How well do first-principles methods describe SrTl2 (P63/mmc)?

### Volume
| source | value | notes |
|---|---|---|
| r²SCAN+rVV10 | 30.65 Å³/atom | calculated |
| MACE-MPA-0 (machine-learned potential) | 32.16 Å³/atom | calculated |
| GGA-PBE | 33.02 Å³/atom | calculated |
| PET-OMat-S (machine-learned potential) | 32.58 Å³/atom | calculated |
| optB86b-vdW | 31.27 Å³/atom | calculated |
| r2SCAN meta-GGA | 31.49 Å³/atom | calculated |
| GGA-PBEsol | 30.49 Å³/atom | calculated |
| lab | 30.53 Å³/atom | diffraction |

### Lattice constant c
| source | value | notes |
|---|---|---|
| GGA-PBEsol | 8.116 Å | calculated |
| lab | 8.217 Å | powder, diffraction |

### Lattice constant a
| source | value | notes |
|---|---|---|
| GGA-PBEsol | 5.102 Å | calculated |
| lab | 5.074 Å | diffraction |